Calculated properties

crystal  symmetry  case  functional  remark  top optical phonon [cm-1]  expt.
NiAs-type BaO  P63/mmc  +1.2% uniaxial strain along [1-100]  B3LYP  without LO-TO splitting  424  unstrained BaO (Fm-3m): highest zone-centre phonon 146 cm⁻¹ (infrared TO mode)
AsKLi₂  R3m  -  BLYP  without LO-TO splitting  426  -
HfPd₆Zn  P4/mmm  -0.75% biaxial strain in the (001) plane  r²SCAN  without LO-TO splitting  208  -
BNi₂  I4/mcm  +2% biaxial strain in the (001) plane, other dimensions held  HSE03  without LO-TO splitting  409  -
AlPd₂Y  P6₃/mmc  at 12 GPa  GGA-PBEsol  without LO-TO splitting  337  -
zinc-blende GeSi  F-43m  +2.4% shear strain between [001] and [110]  GGA-PBEsol  without LO-TO splitting  410  Si0.5Ge0.5 (diamond-type random alloy, Fd-3m): highest zone-centre phonon 490 cm⁻¹ (film, 300 K, Raman scattering)
CaCl2-type O₂Pt  -  -1.5% uniaxial strain along [001]  r²SCAN  without LO-TO splitting  711  unstrained O2Pt (α, P-3m1): highest zone-centre phonon 560 cm⁻¹ (Eg, highest of Raman-active modes only, Raman scattering)
In₂Mg₂O₅  R3m  -  r²SCAN  without LO-TO splitting  685  -
AlW₂  I4/mmm  -  r²SCAN  without LO-TO splitting  349  -
Hg₃Se₂Te  P3m1  on the lattice of Cd3Se2Te  r²SCAN  without LO-TO splitting  176  -
Ba3S2Te  P-3m1  -  GGA-PBEsol  without LO-TO splitting  219  -
GeSi₆Sn  Pmm2  +1.5% shear strain between [010] and [001]  HSE  without LO-TO splitting  495  -